{"compound": "Fe3Ni2(0001) surface", "space_group": "R-3m", "system": "t_film = 8.1 Å", "method": "WC", "calculated band gap [eV]": 0.00}
{"compound": "Ca4SnPbO8", "space_group": "P2/m", "method": "HSE06@PBE", "calculated band gap [eV]": 3.13}
{"compound": "Bi4Sb4S6Te3Se3", "space_group": "Pm", "method": "HSE03", "calculated band gap [eV]": 0.47}
{"compound": "InGaN2", "space_group": "Cm", "method": "DFT (PBE)", "calculated band gap [eV]": 0.68, "observed": "In0.5Ga0.5N (alloy, wurtzite, P63mc): band gap = 1.75 eV (film, 295 K, optical absorption)"}
{"compound": "thortveitite (Sc2Si2O7)", "space_group": "C2/m", "method": "DFT (PBEsol)", "calculated band gap [eV]": 4.39}
{"compound": "CuPt-ordered GaAlAs2(11-20) surface", "system": "t_film = 4.0 Å", "method": "DFT (PBEsol)", "calculated band gap [eV]": 1.67}
{"compound": "Hf3SiO8", "space_group": "C2/m", "method": "HSEsol", "calculated band gap [eV]": 4.22}
{"compound": "CdZnSeTe(11-20) surface", "space_group": "R3m", "system": "t_film = 10.9 Å", "method": "DFT (r2SCAN)", "calculated band gap [eV]": 1.72}
{"compound": "LaYO3", "space_group": "P-3m1", "method": "DFT-LDA", "calculated band gap [eV]": 3.56}
{"compound": "calcium metavanadate (CaV2O6)", "space_group": "C2/m", "system": "(110) face, t_film = 10.4 Å", "method": "DFT (r2SCAN)", "calculated band gap [eV]": 2.79}
{"compound": "SnPtS4", "space_group": "C2/m", "system": "two-dimensional crystal, 1L", "method": "PBE0@PBE", "calculated band gap [eV]": 2.75}
{"compound": "monoclinic indium germanate(110) surface", "system": "t_film = 10.6 Å", "method": "HSE06@PBE", "calculated band gap [eV]": 3.20, "observed": "bulk In2Ge2O7 (C2/m): band gap = 4.43 eV"}
{"compound": "Ca3SiO", "space_group": "Pm-3m", "method": "MS2", "calculated band gap [eV]": 0.35, "observed": "Ca3SiO (Pnma): band gap = 0.87 eV (powder, diffuse reflectance)"}
{"compound": "GeSSe", "system": "sheet", "method": "RPBE", "calculated band gap [eV]": 0.20}
{"compound": "stishovite (silica)", "space_group": "P42/mnm", "method": "DFT (r2SCAN)", "calculated band gap [eV]": 6.51, "observed": "optical gap = 8.75 eV (single crystal, 290 K, optical absorption threshold)"}
{"compound": "gallium nitride (GaN)", "system": "(10-10) face, t_film = 5.5 Å", "method": "HSE06@PBE", "calculated band gap [eV]": 3.10, "observed": "bulk GaN (wurtzite, P63mc): band gap = 3.4 eV (at Γ)"}
{"compound": "In3P2Sb(11-20) surface", "space_group": "P3m1", "system": "t_film = 8.7 Å", "method": "hybrid DFT (HSE06)", "calculated band gap [eV]": 1.54}
{"compound": "CuHFCl", "space_group": "R3m", "method": "PBE+D3", "calculated band gap [eV]": 0.87}
{"compound": "As4Sb4Se5STe6", "space_group": "P-1", "method": "PBE+D3(BJ)", "remark": "doubtful: the gap is so narrow that the bands may be crossed or inverted", "calculated band gap [eV]": 0.06}
{"compound": "AlBN2", "system": "thin (11-20)-oriented layer, film thickness ~7 Å, {110}-oriented with respect to the parent cubic axes", "method": "HSE03", "calculated band gap [eV]": 3.03}
{"compound": "InGaAlSb3", "space_group": "Imm2", "system": "(100) surface, 8.9 Å film", "method": "HSE06@PBE", "calculated band gap [eV]": 1.17}
{"compound": "TaWTe4", "space_group": "Cm", "system": "two-dimensional crystal, 1L", "method": "DFT (PBEsol)", "calculated band gap [eV]": 0.00}
{"compound": "3R-MoSSe", "system": "two-dimensional crystal, 2L", "method": "hybrid DFT (HSE06)", "calculated band gap [eV]": 1.37, "observed": "MoSSe (P3m1): optical gap = 1.68 eV (film, 1 layer, photoluminescence)"}
{"compound": "zinc-blende GaP", "space_group": "F-43m", "system": "(110) surface, 11.5 Å film", "method": "LDA (VWN)", "calculated band gap [eV]": 1.01, "observed": "bulk GaP (F-43m): band gap = 2.24 eV (300 K)"}
{"compound": "Bi2Sb4Te9", "space_group": "Cm", "method": "PBE+D3(BJ)", "remark": "doubtful: the gap is so narrow that the bands may be crossed or inverted", "calculated band gap [eV]": 0.04}
{"compound": "TiCoBi", "space_group": "F-43m", "method": "HSEsol", "calculated band gap [eV]": 1.16}
{"compound": "Ga2Al3PSb4", "space_group": "R3m", "method": "DFT (PBEsol)", "calculated band gap [eV]": 0.00}
{"compound": "LiCuS", "space_group": "P42/mmc", "method": "DFT (PBEsol)", "calculated band gap [eV]": 0.37, "observed": "LiCuS (phase not stated): optical gap = 2.0 eV (indirect transition assumed, sputtered film, optical transmission and reflection)"}
{"compound": "GeC7", "space_group": "P-43m", "method": "DFT (PBE)", "calculated band gap [eV]": 2.41}
{"compound": "TeCrO6", "space_group": "Pm", "system": "two-dimensional crystal, 1L", "method": "DFT (PBE)", "calculated band gap [eV]": 0.95}
{"compound": "TaGaAs(001) surface", "space_group": "C2", "system": "t_film = 11.3 Å", "method": "DFT-LDA", "calculated band gap [eV]": 0.00}
{"compound": "sodium zinc antimonide (NaZnSb)", "space_group": "P4/nmm", "system": "(100) face, t_film = 4.4 Å", "method": "DFT-LDA", "calculated band gap [eV]": 0.54}